Calculated properties

Task: estimate the PBE+D3 result for a chalcopyrite MgSnAs₂(110) slab [I4̄2d] (film 6.5 angstroms in thickness).
Answer: calculated minimum direct energy gap 0.612 eV

Q: What does HSEsol give for a two-dimensional crystal of GeAsSe [Pnna] (2 monolayers)?
A: The calculated minimum direct energy gap is 2.563 eV.

Q: What does optB88-vdW give for a Va_Se (q = 0) center (site 2 of 3) in Hf₄S₂Se₃Te₃ [P3m1] (36 atoms per supercell, pure elements as reference) (remark: doubtful: it includes the strain energy of another functional's geometry)?
A: The E_f is 3.80 eV.

Q: What does GGA-PBE give for a Zr₃Al(111) slab [Pm3̄m] (film 7.6 angstroms in thickness)?
A: The average nearest-neighbor distance is 3.023 Å, the film thickness (nucleus to nucleus) is 5.015 Å and the minimum distance between any two atoms is 2.996 Å.

Q: What does r²SCAN give for an orthorhombic CdP₂(010) slab (film 8.2 angstroms in thickness)?
A: The valence band maximum below the vacuum level is 5.00 eV.

Task: estimate the GGA-PBE result for a K_Ba center in Ba₂HfZrO₆ [Fm3̄m] (substituted fraction x = 1/8).
Answer: calculated largest gap near E_F 3.409 eV and calculated HOMO-LUMO energy gap ΔE_HL 0.000 eV

Q: What does GGA-PBEsol give for an Al_Zn center in MgZnSiO₄ [I2₁2₁2₁] (substituted fraction x = 1/4) (remark: doubtful)?
A: The cell spin magnetic moment is 0.282 μB and the highest spin magnetic moment among all atomic sites is 0.037 μB.

Task: estimate the GGA-PBEsol result for a CoIr₂(0001) slab [P3̄m1] (film 12.7 angstroms in thickness).
Answer: calculated bandgap energy 0.00 eV

Q: What does RPBE give for the (11-20) surface of wurtzite AlAs [P63mc] (16.2 Å film)?
A: The valence band maximum below the vacuum level is 5.15 eV.
Measurements on AlAs (F-43m) find an ionisation energy of 6 eV.

Task: estimate the GGA-PBEsol result for Cs₂SiAsP [Ima2].
Answer: enthalpy of formation -0.50 eV/atom

Task: estimate the GGA-PBEsol result for AlIn₃P₄ [P4̄3m].
Answer: calculated bandgap energy 1.21 eV
As measured, AlIn3P4 (alloy, P63mc) has a band gap of 2.05 eV (nanostructure, 300 K, cathodoluminescence).

Task: estimate the GGA-PBE result for a Va_Si (q = 0) center in α-quartz SiO₂ [P3₁21] (27-site supercell, μ_Si at the Si-rich limit).
Answer: E_f 15.81 eV

Task: estimate the GGA-PBEsol result for a delta-TiN(110) slab (film 8.9 angstroms in thickness).
Answer: E_vac − E_F 3.14 eV
Experiment gives TiN (Fm-3m) a work function of 4.7 eV.

Task: estimate the r2SCAN+rVV10 result for a Va_Si (q = 0) center (site 2 of 9) in CSi₃ [Pm] (24-site supercell, μ_C at the C-rich limit) (remark: doubtful: it includes the strain energy of another functional's geometry).
Answer: E_f 0.76 eV

Task: estimate the r²SCAN result for a Bi_Sn center in dolomite-type SrB₂SnO₆ [R3̄] (substituted fraction x = 1/4).
Answer: ΔE_sub 3.19 eV

Q: What does GGA-PBEsol give for ZnCd3Te4 [P-43m]?
A: The D_calc is 5.876 g/cc, the average nearest-neighbor distance is 2.701 Å, the unit-cell parameter a is 6.366 Å, the mean interatomic distance between zinc and its 4 nearest neighbouring atoms is 2.645 Å and the mean interatomic distance between cadmium and its 4 nearest neighbouring atoms is 2.796 Å.

Task: estimate the r2SCAN+D3(BJ) result for a two-dimensional crystal of 2H-WSSe (2 monolayers).
Answer: directionally averaged hole effective mass (harmonic mean) 1.151 m_0

Task: estimate the optB88-vdW result for FeCoNi [P3m1].
Answer: net magnetic moment μ 1.51 μB per atom
In the lab, Fe0.3333Co0.3333Ni0.3333 (alloy, Fm-3m) shows a saturation moment per atom of 1.7 μB (5 K, SQUID magnetometry).

Task: estimate the LDA result for the (001) facet of cuprostibite (Cu₂Sb) (film 12.3 angstroms in thickness) (remark: doubtful: it includes the strain energy of another functional's geometry).
Answer: γ_surf 0.73 J/m2

Q: What does GGA-PBE give for a neutral Ge vacancy (site 1 of 3) in Ge3Si11 [Cm] (56-atom cell)?
A: The calculated HOMO-LUMO energy gap ΔE_HL is 0.000 eV.

Q: What does r2SCAN+rVV10 give for a Va_W (q = 0) center (site 2 of 2) in NbW₂MoSe₈ [Pmm2] (24 atoms per supercell, pure elements as reference)?
A: The E_f is 5.07 eV.

Task: estimate the GGA-PBE result for a Va_As (q = 0) center (next to 3 Mn and 6 Pd) in MnPdAs [P31m] (27-atom supercell).
Answer: density of states within about 0.4 eV of the Fermi energy 0.513 states/eV per atom, spin polarization near the Fermi level -7.44 %, cell spin magnetic moment 35.36 μB and highest spin magnetic moment among all atomic sites 3.923 μB

Task: estimate the GGA-PBE result for a two-dimensional crystal of hexagonal GaS (layer count 1).
Answer: calculated bandgap energy 2.54 eV
Measurements on GaS (2H hexagonal, P63/mmc) find a band gap of 2.7 eV (few layers, 5 layers, spectroscopic imaging ellipsometry).

Task: estimate the GGA-PBE result for an In_Si center in willemite-II Si₃N₄ [I4̄3d] (substituted fraction x = 1/12).
Answer: unit-cell parameter a 6.591 Å, mean dopant-site bond length (CN = 4) 2.083 Å and change in cell volume per atom 4.801 %